First-principles data

β-GaS (P63/mmc), on the lattice of GaSe; PBE+D3(BJ); VRH shear modulus G: 13.41 GPa; Young's modulus (Voigt–Reuss–Hill average): 30.04 GPa; C11: 76.01 GPa; C12: 11.78 GPa; C13: -0.16 GPa; vs experiment: unstrained GaS (P63/mmc): C12 = 35.7 GPa (single crystal), C13 = 14.3 GPa (single crystal); unstrained GaS (β, P63/mmc): C11 = 155 GPa (neutron scattering)
W2SSe2Te (P3m1, #156), ordering with P3m1 symmetry, 9% of pairs unlike; SevenNet-l3i5+D3(BJ) (machine-learned potential) (remark: doubtful: a label or description may not fit the structure that was computed); energy measured from that of the P3m1 ordering with an unlike-pair fraction of 22%: -1.718 meV atom⁻¹
Cu3Au-type Pt3Zn; r2SCAN meta-GGA; mean atomic volume: 14.8 Å^3/atom; vs experiment: volume = 14.75 Å³/atom (diffraction)
Pb4HgSnS6 (P-3m1); SevenNet-l3i5 (machine-learned potential); C11: 51.91 GPa; C12: 71.48 GPa; C13: 45.06 GPa; C33: 77.71 GPa; C44: -16.15 GPa
InAl3N4 (P3m1, #156), [0001] axis strained uniaxially by -1.2%; GGA-PBEsol; lowest q = 0 optical phonon frequency ν_opt (minus sign if imaginary): 93.78 1/cm
Ti2NbTa2C5 (R3m), at 4.5 GPa; optB88-vdW; electronic density of states near the Fermi level (within about 0.2 eV): 0.302 states/eV per atom
Al3NO3 (R-3m, #166); MACE-MPA-0 (machine-learned potential); mean atomic volume: 9.3 Å^3/atom
Pb2HfTiO6 (R3m, #160); revPBE (remark: doubtful: it includes the strain energy of another functional's geometry); heat of formation: -2.25 eV atom⁻¹
Zr2TaNbN4 (Pmm2); r2SCAN+rVV10; heat of formation: -1.67 eV atom⁻¹
Pt3NiGeSi3 (Pm, #6), +2% strain along the [100] axis, no transverse cell relaxation; r2SCAN meta-GGA; electronic density of states near the Fermi level (within about 0.2 eV): 0.260 states/eV per atom
PbSnO3 (Pnma, #62); MACE-MPA-0 (machine-learned potential); heat of formation: -1.54 eV atom⁻¹
Ba2YNbO6 (Fm-3m), -1.5% biaxial strain in the (110) plane; GGA-PBE (remark: without LO-TO splitting); maximum zone-center phonon frequency (no LO-TO splitting): 798 1/cm; vs experiment: unstrained Ba2YNbO6 (Fm-3m): highest zone-centre phonon = 806 cm⁻¹ (powder, Raman)
MnFeNi6 (P4/mmm, #123); MS2; net magnetization: 1.36 Bohr magnetons per atom
spinel CdAl2S4; B3LYP; theoretical smallest direct gap: 4.018 eV; vs experiment: CdAl2S4 (tetragonal, I-4): band gap = 4.2 eV (approximate)
Mn3Fe3Si2 (P-6m2); r2SCAN meta-GGA; net magnetization: 1.56 Bohr magnetons per atom
P4Te3 (R-3m); r2SCAN meta-GGA (remark: doubtful); electronic density of states near the Fermi level (within about 0.2 eV): 0.142 states/eV per atom
L12-ordered NiPd3; EAM (force field); longitudinal sound speed in the polycrystalline material: 4.760 km s⁻¹; speed of sound (shear waves, polycrystal): 2.179 km s⁻¹; Debye temperature derived from elastic moduli: 303.3 K
Rb2LiBiCl6 (P4/mmm, #123); revPBE; hole conductivity effective mass (directional harmonic mean): 0.240 mₑ
ZrSnS4, ultrathin sheet, uniaxial strain εyy = +0.8%, y in-plane and ⊥ shortest lattice vector; r2SCAN meta-GGA; energy relative to the unstrained structure: 0.434 meV atom⁻¹; uniaxial membrane stress (negative in compression): 0.486 N/m
Ru2CoNiAl4 (Cmmm), -2% biaxial strain in the (001) plane; r2SCAN meta-GGA; distance from aluminum to the furthest atom in its first coordination sphere: 2.998 Å; out-of-plane strain ε⊥ for the (001) orientation: 1.787 %
hexagonal-diamond Ge (P6_3/mmc, #194); GFN1-xTB (tight binding); C44: 27.32 GPa; νH: 0.304; Vickers hardness predicted by an empirical model: 4.762 GPa; longitudinal sound speed in the polycrystalline material: 4.753 km s⁻¹; speed of sound (shear waves, polycrystal): 2.523 km s⁻¹; Debye temperature derived from elastic moduli: 289.6 K; vs experiment: Ge (Fd-3m): longitudinal speed of sound = 5.41 km/s, transverse speed of sound = 3.1 km/s (293 K); Ge (diamond, Fd-3m): Poisson's ratio = 0.27 (300 K), Vickers hardness = 780 kgf/mm², Debye temperature = 378 K
LaBiAl2O6 (R32); WC; theoretical smallest direct gap: 2.694 eV
In (C2/m, #12); revPBE; electronic density of states near the Fermi level (within about 0.4 eV): 0.479 states/eV per atom
PbSc2TiO6 (R32, #155), at 6 GPa; r2SCAN meta-GGA; cell length a: 5.532 Å; lattice parameter c: 13.87 Å; ρ_calc: 5.976 g/cm³; average distance from each atom to its closest neighbor: 1.964 Å